Computed values

GFN1-xTB (tight binding) run on 3R-MoS2 [R3m] (remark: doubtful: it relaxed to a cell whose proportions differ from the given one's by over 8%; without LO-TO splitting) finished: highest Γ-point phonon frequency = 403 cm⁻¹; vs experimental value: MoS2 (P63/mmc): highest zone-centre phonon = 470 cm⁻¹ (300 K, infrared reflectivity)
PBEsol run on delafossite ScCuO2 [R-3m], +2.4% uniaxial strain along [0001], other dimensions held (remark: without LO-TO splitting) finished: highest Γ-point phonon frequency = 651 cm⁻¹
PET-MAD-S 1.6+D3(BJ) (machine-learned potential) run on rock-salt baria (remark: without LO-TO splitting) finished: highest Γ-point phonon frequency = 125 cm⁻¹; vs experimental value: highest zone-centre phonon = 146 cm⁻¹ (infrared TO mode)
PET-OMat-S (machine-learned potential) run on Cu2InSb [P4/mmm] (remark: without LO-TO splitting) finished: highest Γ-point phonon frequency = 133 cm⁻¹
PBE run on lonsdaleite elemental silicon (remark: without LO-TO splitting) finished: highest Γ-point phonon frequency = 498 cm⁻¹; vs experimental value: highest zone-centre phonon = 516 cm⁻¹ (4-layer polytype, powder, Raman at room temperature)
Tersoff (force field) run on Ge3Si [P3m1], -1.2% biaxial strain in the (0001) plane (remark: without LO-TO splitting) finished: highest Γ-point phonon frequency = 444 cm⁻¹
Stillinger-Weber (force field) run on cadmium(II) telluride, -2% biaxial strain in the (001) plane (remark: without LO-TO splitting) finished: highest Γ-point phonon frequency = 208 cm⁻¹; vs experimental value: unstrained CdTe (F-43m): highest zone-centre phonon = 141 cm⁻¹ (Raman scattering)
SevenNet-l3i5 (machine-learned potential) run on PbNbO3 [I4/m] (remark: doubtful: it relaxed to a cell whose proportions differ from the given one's by over 8%; without LO-TO splitting) finished: highest Γ-point phonon frequency = 693 cm⁻¹